First-principles data

formula & symmetry & system & measured & theory & remark & result \\
\hline
PdF2-type NiF2 & Pa-3 & - & NiF2 (tetragonal, P42/mnm): ordered moment = 2 μB (for Ni, 23 K) & DFT (r2SCAN) & - & largest spin moment on one atom 1.777 μB \\
orthorhombic copper germanate & - & under +4.5% shear between [001] and [100] & - & r2SCAN+D3(BJ) & - & largest spin moment on one atom 0.693 μB; shear stress 1.246 GPa \\
VRb$_2$Cl$_2$Br$_4$ & I4/mmm, tetragonal & ↑↑↓ spin order & - & rMS-RPBEl & - & largest spin moment on one atom 1.062 μB; energy relative to the parallel start 0.023 meV per V atom \\
Cr$_3$Sn$_2$Te$_8$ & C2/m, monoclinic & - & - & M06-SX & - & largest spin moment on one atom 3.560 μB \\
SrCuMg2F8 & Cmmm & - & - & DFT-PBEsol & - & largest spin moment on one atom 0.737 μB \\
Ni$_3$As$_2$SnP$_5$ & P2$_1$/m, monoclinic & - & - & DFT-PBE & - & largest spin moment on one atom 0.000 μB \\
TaSn$_2$CrO$_8$ & Immm, orthorhombic & - & - & r2SCAN+rVV10 & - & largest spin moment on one atom 2.551 μB \\
C$_6$H$_{16}$CoN$_{10}$O$_8$ & P$\bar{1}$, triclinic & +3.6% equibiaxial strain in (001), other strain components zero & - & r2SCAN+rVV10 & - & largest spin moment on one atom 2.688 μB \\
CrCsSb$_2$S$_7$ & C2, monoclinic & ↑↑↓ spin order & - & DFT-PBEsol & - & largest spin moment on one atom 2.519 μB; energy relative to the parallel start 0.346 meV per Cr atom \\
MnAg$_2$SeO$_6$ & R3, rhombohedral & 120° spin-spiral state & - & DFT-PBEsol & - & largest spin moment on one atom 2.586 μB; energy relative to the parallel start 1.751 meV per Mn atom \\
PdFeF$_6$ & R$\bar{3}$, rhombohedral & - & - & hybrid DFT (HSE06) & - & largest spin moment on one atom 4.305 μB \\
wolframite nickel tungstate & - & under 8 GPa & NiWO4 (P2/c): ordered moment = 2.25 μB (for Ni, by neutron diffraction, on a single crystal) & sX-LDA & - & largest spin moment on one atom 1.803 μB \\
MnCd$_6$Te$_7$ & R3m, rhombohedral & - & - & DFT (r2SCAN) & - & largest spin moment on one atom 4.446 μB \\
americium oxybromide & - & two-dimensional (2D) nanosheet, biaxial in-plane strain ε = +1.5% & - & hybrid DFT (HSE06) & - & largest spin moment on one atom 5.372 μB \\
V$_2$MnBaK$_2$O$_8$ & P$\bar{3}$m1, trigonal & (11$\bar{2}$0) biaxial strain, ε = +2% & - & EV93 & - & largest spin moment on one atom 4.439 μB \\
AuCu3-type Sn$_3$U & - & - & Debye temperature = 196 K (calorimetric, high-temperature limit, from heat capacity above the low-temperature region) & DFT (r2SCAN) & not the ground state; doubtful & largest spin moment on one atom 2.464 μB; Poisson's ratio (Hill average) 0.288; longitudinal speed of sound in a polycrystal 3.243 km/s; transverse speed of sound in a polycrystal 1.770 km/s; elastic Debye temperature 199.5 K \\
MoGd$_2$O$_6$ & I$\bar{4}$2m, tetragonal & under 4 GPa & - & DFT-PBEsol & - & largest spin moment on one atom 6.780 μB \\
Ag2CuF4 & Cmce & +1% biaxial strain in the (001) plane & - & SCAN & - & largest spin moment on one atom 0.742 μB \\
MoCu$_2$Cl$_6$ & R$\bar{3}$, rhombohedral & (0001) biaxial strain, ε = +0.75% & - & HSE06+D3(BJ) & - & largest spin moment on one atom 1.783 μB \\
CsCrSO6 & P312 & spins parallel & - & DFT-PBEsol & - & largest spin moment on one atom 1.013 μB \\
TaFeNi$_2$O$_6$ & R3, rhombohedral & - & - & hybrid DFT (HSE06) & - & largest spin moment on one atom 4.110 μB \\
double perovskite PtNiLa$_2$O$_6$ & - & in the ferromagnetic phase & - & DFT (r2SCAN) & - & largest spin moment on one atom 1.599 μB \\
U2N3I3 & Pm & - & - & r2SCAN+rVV10 & - & largest spin moment on one atom 0.214 μB \\
2H-vanadium ditelluride & P6$_3$/mmc, hexagonal & - & - & HSE06+D3(BJ) & - & largest spin moment on one atom 1.326 μB \\
InCuCo$_4$ & F$\bar{4}$3m, cubic & parallel magnetic moments & - & hybrid DFT (HSE06) & - & largest spin moment on one atom 1.874 μB \\
Co$_4$P$_6$N$_{12}$S & I$\bar{4}$3m, cubic & - & - & DFT-PBEsol & not the ground state & largest spin moment on one atom 2.278 μB \\
LaCuF6 & R-3m & - & - & r2SCANh & - & largest spin moment on one atom 1.213 μB \\
neptunium tribromide & P6$_3$/m, hexagonal & (0001) biaxial strain, ε = +1.6% & - & DFT (r2SCAN) & - & largest spin moment on one atom 3.976 μB; energy relative to the unstrained cell 1.219 meV/atom; mean in-plane stress, positive in tension 0.448 GPa \\
MnK$_2$I$_6$ & Fm$\bar{3}$m, cubic & - & - & hybrid DFT (HSE06) & - & largest spin moment on one atom 4.039 μB \\
Ni$_4$Ba$_3$Ge$_{16}$ & I4/mmm, tetragonal & - & - & DFT-PBE & - & largest spin moment on one atom 0.000 μB \\
Cu$_2$AgScF$_8$ & I$\bar{4}$, tetragonal & (001) biaxial strain, ε = +1.2% & - & PBE0 & - & largest spin moment on one atom 0.850 μB \\
Ni$_2$Ru$_3$Y & P6/mmm, hexagonal & lattice parameters set to YFe$_3$Ni$_2$ values & - & DFT-PBEsol & - & largest spin moment on one atom 0.000 μB \\